Computed values

formula & space group & system & functional & calculated band gap [eV] & expt. \\
\hline
Ba$_3$As$_2$P$_4$N$_8$O$_6$ & #2 & - & GGA-PBEsol & 3.62 & - \\
TaFeNiAl & #216 & at the lattice parameters of TaFeIrAl & GGA-PBEsol & 0.00 & - \\
Mg$_3$CuZn$_2$ & #123 & - & WC & 0.00 & - \\
TiTaSb & #139 & - & HSE03 & 0.00 & - \\
BaAgAuSiSe4 & C2 & - & GGA-PBEsol & 0.31 & - \\
CuZn$_2$AlS$_4$ & #121 & - & r²SCAN & 2.20 & - \\
MgAg$_2$GeS$_4$ & #111 & - & DD-r²SCANH & 1.84 & - \\
Zr$_4$RhCu & #65 & - & HSE03+SOC & 0.00 & - \\
CaZn3SeTe3 & R3m & - & DSH & 2.79 & - \\
Ga3Sn & Pm-3m & - & r²SCAN & 0.00 & - \\
3R-MoSSe & #160 & -0.75% (0001) biaxial strain & rev-vdW-DF2 & 0.81 & MoSSe (P3m1): optical gap = 1.68 eV (film, 1 layer, photoluminescence) \\
CsLi$_2$BiBr$_6$ & #148 & -0.5% (10$\bar{1}$0) biaxial strain & GGA-PBEsol & 3.29 & - \\
Y$_2$ScInN$_4$ & #47 & - & mBJ & 1.71 & - \\
Mo$_2$TiTe$_6$ & #12 & - & LDA & 0.00 & - \\
Sc$_2$MnNbO$_7$ & #8 & - & PBEsol+DMFT & 2.42 & - \\
Al5P2As2Sb & I-4m2 & - & HISS+SOC & 1.71 & - \\
Sn$_2$Ge$_4$Si$_3$C$_3$ & #8 & - & HSE & 0.00 & - \\
CuInAl$_3$GaO$_8$ & #160 & -1.5% (0001) biaxial strain & M06 & 2.35 & - \\
In$_3$Ga$_5$P$_2$As$_6$ & #160 & shear strain of +3.6% between the [1$\bar{1}$00] and [0001] directions & r²SCAN+D4 & 0.34 & - \\
CdO & P3m1 & - & HSE & 1.02 & CdO (Fm-3m): optical gap = 2.5 eV (direct) \\
TlIn$_4$IBr$_4$ & #44 & - & HSE & 1.97 & - \\
OsRuFe$_2$P$_8$ & #12 & - & M05 & 1.89 & - \\
HfRuIrAl & F-43m & - & HSE & 0.64 & - \\
TaP & #109 & +0.8% (001) biaxial strain & r²SCAN & 0.00 & unstrained TaP (I41md): band gap = 0 eV (metallic, no gap) \\